Calculated properties

Within r2SCAN, Nd2MnO4 (Fmmm) is found to have a largest spin moment on one atom of 3.135 μB. Within PBE+U, EuPt4Tl2In2 (P63/mmc) is found to have a largest spin moment on one atom of 6.670 μB. Within PBE+U, Rb4MnO4 (P-1) is found to have a largest spin moment on one atom of 2.960 μB. In the lab, CsCoO2 (Cmce) shows an ordered moment of 2.628 μB (for Co, 300 K, neutron powder diffraction). CsCoO2 (Cmce) was studied in r2SCAN, where its largest spin moment on one atom equals 2.730 μB. HfVTi2O8 (Cmmm) was studied in PBEsol, where its largest spin moment on one atom equals 0.860 μB. NbZrCrN3 (I4mm) was studied in HSE06 (remark: not the ground state; doubtful: differences from other cells or methods may come from unequal k-meshes, smearings or other settings), where its largest spin moment on one atom equals 2.745 μB. Within PBE, ScBiFe2O6 (R3) (FM) is found to have a largest spin moment on one atom of 3.689 μB. Within PBE+U, Li3V4FeO12 (C2) is found to have a largest spin moment on one atom of 4.290 μB. Within PBE+U, Gd2Fe15Cu2 (R-3m) is found to have a largest spin moment on one atom of 7.060 μB. A two-dimensional structure of VSeTe was studied in PBEsol, where its largest spin moment on one atom equals 0.814 μB. Mo3ReS7Se (P3m1) ((0001) in-plane biaxial strain of +2%) was studied in PBE+D3(BJ), where its largest spin moment on one atom equals 0.432 μB, its energy relative to the unstrained cell equals 7.843 meV/atom and its mean in-plane stress, positive in tension equals 3.883 GPa. MgCoIr3O8 (P63mc) was studied in r2SCAN, where its largest spin moment on one atom equals 2.570 μB. MgGd3Co8 (R3m) was studied in PBE+U, where its largest spin moment on one atom equals 7.100 μB. Mn2PBr (Cm) was studied in HSEsol, where its largest spin moment on one atom equals 4.166 μB. Within LDA, Sr2IrNiO6 (I4/m) is found to have a largest spin moment on one atom of 0.001 μB. AgCrP2Se6 (C2) was studied in r2SCAN+rVV10, where its largest spin moment on one atom equals 3.118 μB. Within PBEsol+U, a sheet of CrCl3 (+3% biaxial strain in its plane) is found to have a largest spin moment on one atom of 2.876 μB. Li2MnF4 (Cmmm) ((001) in-plane biaxial strain of -2%) was studied in PBEsol, where its largest spin moment on one atom equals 4.547 μB, its energy relative to the unstrained cell equals 3.202 meV/atom and its mean in-plane stress, positive in tension equals -1.835 GPa. TlFeInO3 (Pnma) was studied in PBE+U, where its largest spin moment on one atom equals 4.240 μB. KMnW2O8 (P-1) was studied in r2SCAN, where its largest spin moment on one atom equals 3.710 μB. As measured, GdPtBi (F-43m) has an ordered moment of 7.6 μB (half-Heusler (MgAgAs type), for Gd, 0 K, neutron powder diffraction). half-Heusler GdPtBi was studied in PBE, where its largest spin moment on one atom equals 6.968 μB. A two-dimensional structure of MnBi2S4 was studied in HSEsol, where its largest spin moment on one atom equals 4.469 μB. Within PBE, CaCuV4O12 (P-1) ((001) in-plane biaxial strain of +1.5%) is found to have a largest spin moment on one atom of 0.593 μB, an energy relative to the unstrained cell of 1.011 meV/atom and a mean in-plane stress, positive in tension of 1.022 GPa. Within r2SCAN, AgNiNbO4 (P4322) is found to have a largest spin moment on one atom of 1.690 μB. Mn7SbO12 (Cm) was studied in PBE+U, where its largest spin moment on one atom equals 4.040 μB. In the lab, BaMoP2O8 (C2/m) shows an ordered moment of 1.42 μB (for Mo, with a calculated covalent form factor, at 1.5 K, by neutron diffraction, on a powder). yavapaiite-type BaMoP2O8 ((001) in-plane biaxial strain of +2%) was studied in LDA, where its largest spin moment on one atom equals 1.545 μB. HgNiF4 (P21/c) was studied in PBE+U, where its largest spin moment on one atom equals 1.840 μB. Within PBE, vanadium monoselenide (R-3m) (remark: doubtful) is found to have a largest spin moment on one atom of 2.483 μB. Within PBE+U, Na2CuMnF7 (Imma) is found to have a largest spin moment on one atom of 3.860 μB. Within HSE03, RuPBr (P-6m2) (at 1 GPa) is found to have a largest spin moment on one atom of 3.027 μB. CuV2Se4 (Fd-3m) (constrained to the CuCr2Se4 lattice) was studied in PBEsol, where its largest spin moment on one atom equals 1.499 μB. Within r2SCAN, PdRuOs4 (Cmme) is found to have a largest spin moment on one atom of 0.952 μB.